DFT results

Formula  Symmetry  System  Theory  Remark  Result  experiment
tetragonal LiHg2AlSe4  I-4  -  PET-MAD-S 1.6 (machine-learned potential)  -  V/N 26.1 Å³/atom  -
trigonal NbMoSeTe3  P3m1  (0001) plane strained biaxially by +1.5%  rVV10  doubtful: two programs disagree under rVV10  net spin moment 0.10 μB per atom  -
monoclinic Mg2HgZnTe3S  Cm  -  r2SCAN meta-GGA  -  CBM effective mass 0.16 m_e  -
hexagonal NiWP2  P6_3/mmc  -  PBEsol+DMFT  -  largest paramagnetic-state d-shell local moment at long times 0.029 μB; instantaneous d-shell moment (maximum over sites) 0.998 μB; quasiparticle mass renormalisation 1.086  -
hexagonal Sc3Pd2Zn3  P-62m  -  r2SCAN meta-GGA  -  formation energy from the elements -0.61 eV per atom  -
V2Fe  C2/c  on the lattice of Mn2Fe  DFT (PBEsol)  -  average nearest-neighbor distance 2.203 Å; average distance from the V site to its 12 nearest neighbors 2.453 Å  -
orthorhombic Ga5Sb3Se3  Pmm2  -  r2SCAN meta-GGA  -  harmonic average of the effective mass of holes over crystal directions 0.206 m_e  -
CsVF3  Pm-3m  -  GAM  -  bulk modulus K 64 GPa  -
triclinic Mg3Zn3S2Te4  P1  -  DFT (PBEsol)  -  V/N 26.9 Å³/atom  -
cubic Mg2HgSn  Fm-3m  -  DFT (PBEsol)  -  bulk modulus K 50 GPa  -
orthorhombic B2NP  Pmn2_1  [010] axis strained uniaxially by -2.25%  PBEsol+D3  -  strain energy 7.886 meV/atom; axial stress under uniaxial loading (tensile positive) -13.20 GPa  -
antifluorite lithium oxide  -  [001] axis strained uniaxially by +1.5%  r2SCAN+D4  -  calculated direct gap Eg,dir 6.152 eV  -
tetragonal SrZrCu2  P4/mmm  -  HSE06 hybrid DFT  -  calculated bandgap 0.00 eV  -
orthorhombic CsAuS  Cmcm  -  DD-RSH-CAM  -  calculated direct gap Eg,dir 3.814 eV  -
rhombohedral Ta2V3Cr  R-3m  -  SCAN+rVV10  -  formation energy from the elements -0.11 eV per atom  -
hexagonal CsNdS2  P6_3/mmc  -  PBEsol+U  -  net spin moment 0.75 μB per atom  -
chalcopyrite copper indium diselenide  -  [110] axis strained uniaxially by -1.6%  HSE06 hybrid DFT  -  calculated bandgap 0.72 eV  unstrained CuInSe2 (chalcopyrite, I-42d): band gap 1.02 eV
cubic MgScAg2  Fm-3m  -  r2SCAN-L  -  density of states N(E) averaged over approximately EF ± 0.2 eV 0.697 states/eV per atom; mean magnitude of the group velocity on the Fermi surface 5.045 10⁵ m/s  -
tetragonal MgYSn2  P4/mmm  -  vdW-DF  without LO-TO splitting  highest-frequency Γ mode without LO–TO splitting 195 cm⁻¹  -
Si3P4  Fd-3m  -  r2SCAN meta-GGA  -  density ρ 2.893 g cm⁻³; average nearest-neighbor distance 2.317 Å; length of lattice vector a 9.850 Å; Si–neighbour distance averaged over the 4 closest atoms 2.347 Å  -
tetragonal BaSiN2  I-42d  under biaxial strain of +2.4% in the (110) plane, other dimensions fixed  SOGGA11  -  calculated bandgap 2.44 eV  unstrained BaSiN2 (Cmce): optical gap 4.1 eV (roughly, at an unstated temperature)
monoclinic magnesium orthotitanate  C2/m  -  DFT (PBEsol)  -  min. optical phonon freq. at Γ (imag. as negative) -174.8 cm⁻¹  -
YCo2P2  I4/mmm  -2.4% biaxial strain in the (100) plane  r2SCAN meta-GGA  -  V/N 13.3 Å³/atom  -
orthorhombic indium(III) sulfide  Imm2  -  SevenNet-l3i5 (machine-learned potential)  -  V/N 27.9 Å³/atom  In2S3 (R-3c): volume 21.83 Å³/atom (diffraction)